Computed values

compound; symmetry; system; theory; remark; result; experiment
PdCu5Zn6; Cmmm; neutral Zn vacancy (next to 6 Cu, 2 Pd and 4 Zn), supercell size: 36 atoms, reference: pure elements; LDA; doubtful: it includes the strain energy of another functional's geometry; ΔE_f 2.02 eV; -
MgRh2Si(001) surface; Cmcm; 10.5-Å-thick slab; HISS; -; calculated band gap 0.00 eV; -
Sr2SnO4; Cmce; Zr substituting for Sr, 1 in 8; rev-vdW-DF2; -; "calculated largest E_g near the Fermi energy 1.950 eV; calculated E_LUMO − E_HOMO 1.950 eV"; undoped Sr2SnO4 (Cmce): optical gap = 4.6 eV (roughly, at an unstated temperature, by optical absorption)
In3AlAs4; Pm; Cd-on-Al substitution (site 1 of 2), sublattice concentration 1/4; LDA; doubtful; "net spin magnetisation per cell 0.000 Bohr magnetons; largest atomic spin magnetic moment 0.000 Bohr magnetons"; -
Mo2S3Te; P2/m; neutral S vacancy (site 3 of 3), supercell of 24 atoms; r2SCAN+D3(BJ); -; "average nearest-neighbor outward relaxation at the defect site -0.027 angstrom; max. displacement of host atoms 0.113 angstrom"; -
germanium nitride; I4_1/amd; Nb-on-Ge substitution (4-fold site), sublattice concentration 1/12; TPSS; doubtful: it includes the strain energy of another functional's geometry; substitution energy -0.27 eV; -
cubic palladium diselenide; -; -; r2SCAN; -; E_f -0.29 eV per atom; -
HfNb6AlC4; P-6m2; neutral Nb vacancy (site 3 of 3), supercell size: 48 atoms, reference: pure elements; PET-MAD-S 1.6 (machine-learned potential); -; ΔE_f 4.90 eV; -
TiVCrMn(110) surface; P4mm; 8.2-Å-thick slab; HSE06; doubtful: it includes the strain energy of another functional's geometry; surface energy 2.98 J m⁻²; -
MnFe2Rh9; P4/mmm; neutral Rh vacancy (site 1 of 4), supercell of 48 atoms; r2SCAN; "not the ground state; doubtful"; net spin magnetisation per cell 47.94 Bohr magnetons; -
PtAg2Cu3; R3m; -; PBEsol; -; calculated band gap 0.00 eV; -
Pd2Au3CuSn6; C2/m; -; vdW-DF-C09; -; density of states within about 0.4 eV of the Fermi energy 0.360 states/eV per atom; -
IrNiO4; I41md; N substituting for O (next to 2 Ir and 1 Ni), 1 in 16; PBEsol; -; "density of states within about 0.4 eV of the Fermi energy 0.598 states/eV per atom; spin polarization P close to the Fermi level -0.71 %; net spin magnetisation per cell 1.417 Bohr magnetons; largest atomic spin magnetic moment 0.369 Bohr magnetons"; -
SnGeS3; P2_1/c; 2D form, 2-layer slab; r2SCAN; -; hole effective mass m_h* harmonically averaged over directions 0.678 m_0; -
Ta4Hf3VC6; P1; -; PBEsol; -; volume 12.5 Å³/atom; -
Rh4Ni; Immm; (001) surface, 13.2 Å film; WC; doubtful: it includes the strain energy of another functional's geometry; surface energy 2.77 J m⁻²; -
Tl2HgSiSe4; I-42m; neutral Si-on-Hg antisite, supercell of 32 atoms; r2SCAN; -; "calculated largest E_g near the Fermi energy 0.680 eV; calculated E_LUMO − E_HOMO 0.680 eV"; -
HfMoO4(110) surface; I4_1/amd; 7.0-Å-thick slab; r2SCAN; doubtful: two programs disagree under PBEsol; largest atomic spin magnetic moment 1.345 Bohr magnetons; -
NaLiTe; Pnma; -; HSE06; -; calculated band gap 3.20 eV; -
Ga2TeS; -; neutral S-on-Te antisite in a sheet, 32-atom cell; PBEsol; doubtful; ionization potential 5.64 eV; -
β1-potassium hexafluorouranate(IV); -; (10-10) surface plane, 5.7-Å-thick slab; SevenNet-0 (machine-learned potential); -; surface energy 0.32 J m⁻²; -
Ni9AlGe2; P4/mmm; neutral Al vacancy, supercell of 48 atoms; r2SCAN+rVV10; -; "density of states within about 0.4 eV of the Fermi energy 0.634 states/eV per atom; spin polarization P close to the Fermi level -39.03 %; net spin magnetisation per cell 8.338 Bohr magnetons; largest atomic spin magnetic moment 0.489 Bohr magnetons"; -
MnSnSb2O8(010) surface; Cmmm; 3.4-Å-thick slab; HSE06; "not the ground state; doubtful"; CBM depth below vacuum 5.62 eV; -
ZrCrNi4; F-43m; -; PBEsol; not the ground state; "density of states within about 0.4 eV of the Fermi energy 1.055 states/eV per atom; spin polarization P close to the Fermi level 11.65 %; largest atomic spin magnetic moment 3.247 Bohr magnetons"; -